* CuAl2AsSe2 (space group I-4m2, no. 119): HSE06+D3 theoretical smallest direct gap 1.93 eV, theoretical band gap in the presence of spin-orbit coupling 1.86 eV, calculated density 4.54 g/cc, formation energy with respect to competing phases 17 meV/atom
* Cd3Zn2TeSe4 (space group Imm2): HSE06 theoretical smallest direct gap 1.28 eV, theoretical band gap in the presence of spin-orbit coupling 1.20 eV
* InO (space group I4/mmm, no. 139): HSE06 theoretical smallest direct gap 1.63 eV, theoretical band gap in the presence of spin-orbit coupling 1.63 eV, calculated density 5.98 g/cc, formation energy with respect to competing phases -7 meV/atom
* Ga7Te10 (space group R32, no. 155): HSE06 theoretical smallest direct gap 1.64 eV, theoretical band gap in the presence of spin-orbit coupling 1.49 eV
* Cu4TiS4 (space group I-42m, no. 121): HSE06 theoretical smallest direct gap 2.74 eV
* Ge2Te3 (space group P-1, no. 2): HSE06 theoretical smallest direct gap 1.79 eV, theoretical band gap in the presence of spin-orbit coupling 1.62 eV
* GeBrF (space group Pnma): HSE06 theoretical smallest direct gap 4.09 eV, theoretical band gap in the presence of spin-orbit coupling 3.91 eV
* Hg2CdSeS2 (space group I-4m2, no. 119): HSE06 theoretical smallest direct gap 0.64 eV, theoretical band gap in the presence of spin-orbit coupling 0.59 eV
* Sr4CaO5 (space group R-3m, no. 166): HSE06 theoretical smallest direct gap 4.99 eV, theoretical band gap in the presence of spin-orbit coupling 4.81 eV, calculated density 4.76 g/cc, formation energy with respect to competing phases 17 meV/atom
* K2AuBi (space group Cmcm, no. 63): HSE06 theoretical smallest direct gap 1.58 eV
* BiSbTe3 (space group R3m, no. 160): HSE06+D3 theoretical smallest direct gap 0.42 eV, theoretical band gap in the presence of spin-orbit coupling 0.00 eV, calculated density 7.55 g/cc, formation energy with respect to competing phases 4 meV/atom
* Rb4BiGa(IO3)10 (space group C2, no. 5): r2SCANh theoretical smallest direct gap 4.47 eV, theoretical band gap in the presence of spin-orbit coupling 4.18 eV, calculated density 4.89 g/cc, formation energy with respect to competing phases 18 meV/atom
* Ba3Y4O9 (space group R-3, no. 148): HSE06 theoretical smallest direct gap 5.06 eV; vs observed: Ba3Y4O9 (R3): band gap 5.59 eV (powder, diffuse reflectance)
* monoclinic FeAsO4 (space group P2_1/c, no. 14): r2SCAN+U theoretical smallest direct gap 2.97 eV, theoretical band gap in the presence of spin-orbit coupling 2.96 eV
* alpha-TiNBr (space group Pmmn, no. 59): HSE06 theoretical smallest direct gap 1.60 eV
* Li3GdI3Br3 (space group Cm, no. 8): HSE06 theoretical smallest direct gap 4.20 eV
* RuSi2 (space group Cmce): HSE06 theoretical smallest direct gap 1.14 eV
* Na2Mg(SO3)2·2H2O (space group P-1, no. 2): HSE06 theoretical smallest direct gap 6.68 eV
* benitoite-type BaTiSi3O9, no spin: r2SCAN+U theoretical smallest direct gap 3.82 eV
* LaZn3As3 (space group Pnma, no. 62): HSE06 theoretical smallest direct gap 0.58 eV, theoretical band gap in the presence of spin-orbit coupling 0.36 eV
* Ba2PrGaS5 (space group Ima2, no. 46): HSE06 (remark: 4f levels left out) theoretical smallest direct gap 2.82 eV, theoretical band gap in the presence of spin-orbit coupling 2.81 eV
* Ag2SnSeS2 (space group Cmc2_1, no. 36): HSE06+D3 theoretical smallest direct gap 1.15 eV, theoretical band gap in the presence of spin-orbit coupling 1.14 eV, calculated density 5.38 g/cc, formation energy with respect to competing phases 53 meV/atom
* AgHg2AlSe4 (space group I-4, no. 82): HSE06 theoretical smallest direct gap 0.92 eV
* Ba2CdGe2O7 (space group P-42_1m, no. 113): HSE06 theoretical smallest direct gap 4.79 eV